Simulation summary

* cubic ThO2, (001) biaxial strain, ε = +2%: PBEsol+D3(BJ)-ATM (remark: without LO-TO splitting) highest phonon wavenumber at q = 0 (without LO–TO splitting) 470 cm^-1 [experiment: unstrained ThO2 (Fm-3m): highest zone-centre phonon = 465.7 cm⁻¹ (Raman)]
* Rb2TeF6 (Fm-3m, No. 225): DFT (PBEsol) (remark: without LO-TO splitting) highest phonon wavenumber at q = 0 (without LO–TO splitting) 513 cm^-1
* InGa4AlP6 (indium gallium aluminum phosphide) (Cm, No. 8): GFN1-xTB (tight binding) (remark: without LO-TO splitting) highest phonon wavenumber at q = 0 (without LO–TO splitting) 371 cm^-1
* Ta2As3P (Cm, No. 8), ε_[001] = +2%, uniaxial: DFT (PBEsol) (remark: without LO-TO splitting) highest phonon wavenumber at q = 0 (without LO–TO splitting) 341 cm^-1